When LuSi (space group Cmcm) is calculated with SCAN, the heat of formation is -0.8 eV per atom.
We ran r2SCAN+D3 on BaGa2Ge2O8 (space group P21/c) and found that its heat of formation is -2.2 eV per atom.
We ran r2SCAN0 on KClO4 (space group Pnma) and found that its heat of formation is -0.7 eV per atom. In the lab, it shows a formation enthalpy of -432.8 kJ/mol (298.15 K, evaluated thermochemical table).
When C15 HfMo2 is calculated with r2SCAN-L, the heat of formation is -0.2 eV per atom. Measurements on it find a formation enthalpy of -19.2 kJ/mol (powder, high-temperature direct synthesis calorimetry).
We ran revPBE on Pb2V2O5(SeO3)2 (space group P-1) and found that its heat of formation is -1.4 eV per atom.
We ran DFT-r2SCAN on YbCl2 (space group Pbca) and found that its heat of formation is -2.6 eV per atom. Experiment gives it a formation enthalpy of -191.1 kcal/mol, or -2.762 eV/atom (298 K).
When beta1-Ni3Si is calculated with DFT-r2SCAN, the heat of formation is -0.4 eV per atom. Experiment gives Ni3Si (Pm-3m) a formation enthalpy of -149 kJ/mol (298 K).
When wurtzite BeO (space group P63mc) is calculated with LAK, the heat of formation is -2.9 eV per atom. In experiments on it, the formation enthalpy is -143.1 kcal/mol (298 K).
We ran vdW-DF-cx on defect chalcopyrite CdIn2Te4 and found that its heat of formation is -0.3 eV per atom.
When ErCl3 (space group C2/m) is calculated with revTPSS (remark: it relaxed far from the starting structure), the heat of formation is -2.3 eV per atom. In experiments on it, the formation enthalpy is -970 kJ/mol, or -2.51 eV/atom (298 K).
When HoAu2 (space group I4/mmm) is calculated with BEEF-vdW, the heat of formation is -0.9 eV per atom.
When KB6 (space group Pm-3m) is calculated with SCAN, the heat of formation is -0.1 eV per atom.
When Tl2S (space group R3) is calculated with r2SCAN+rVV10, the heat of formation is -0.4 eV per atom. When Tl2S (R-3) is measured, the formation enthalpy is -22.7 kcal/mol, or -0.328 eV/atom (298 K).
We ran MS2 on VOCl (space group Pmmn) and found that its heat of formation is -2.2 eV per atom. In the lab, it shows a formation enthalpy of -602.5 kJ/mol (298 K).
When MnB4 (space group P2_1/c) is calculated with RPBE, the heat of formation is -0.3 eV per atom.
When Ag2WO4 (space group Pnn2) is calculated with BLYP, the heat of formation is -1.4 eV per atom. Measurements on Ag2WO4 (phase not stated) find a formation enthalpy of -965.71 kJ/mol.
We ran PBE0 on delafossite CoPdO2 and found that its heat of formation is -1.1 eV per atom.
We ran HSE06+D3 on kyawthuite (BiSbO4) and found that its heat of formation is -1.4 eV per atom.
We ran RPBE on fluorite-type CoSi2 (space group Fm-3m) and found that its heat of formation is -0.4 eV per atom. Experiment gives CoSi2 (Fm-3m) a formation enthalpy of -102.93 kJ/mol, or -0.35559 eV/atom.
When perovskite SmCrO3 is calculated with vdW-DF3-opt2, the heat of formation is -3.0 eV per atom.
We ran PBE0 on CeIr2 (space group Fd-3m) and found that its heat of formation is -0.9 eV per atom.
When TiCl4 (space group P21/c) is calculated with LAK, the heat of formation is -1.9 eV per atom.
We ran revPBE+D3 on rocksalt CrN and found that its heat of formation is -0.5 eV per atom. Measurements on it find a formation enthalpy of -29.8 kcal/mol (298 K).
When Heusler Ru2TiSn is calculated with AM05, the heat of formation is -0.6 eV per atom.
When NaCeP2Se6 (space group P2_1/c) is calculated with vdW-DF3-opt2, the heat of formation is -0.7 eV per atom.
We ran rev-vdW-DF2 on Nd3Ni13B2 (space group P6/mmm) and found that its heat of formation is -0.4 eV per atom.
When L21 Co2MnGe is calculated with MACE-MPA-0 (a learned potential that was trained on PBE), at its own relaxed structure and not DFT's, the heat of formation is -0.2 eV per atom. Experimentally, Co2MnGe (Fm-3m) has a formation enthalpy of -126.4 kJ/mol, or -0.3275 eV/atom (powder, 298 K, high-temperature direct synthesis calorimetry).
We ran revPBE on Heusler Rh2CuSn and found that its heat of formation is -0.3 eV per atom.
We ran SCAN on Li2Pt3B (space group P4_332) and found that its heat of formation is -0.7 eV per atom.
When θ-Fe4Al13 is calculated with DFT-r2SCAN, the heat of formation is -0.2 eV per atom.
When cubic AlP is calculated with RPBE, the heat of formation is -0.6 eV per atom. When it is measured, the formation enthalpy is -166.5 kJ/mol (single crystal, 298 K).
When permingeatite (Cu3SbSe4) is calculated with vdW-DF-cx, the heat of formation is -0.1 eV per atom. In experiments on it, the formation enthalpy is -178.6 kJ/mol (powder, 298 K, EMF).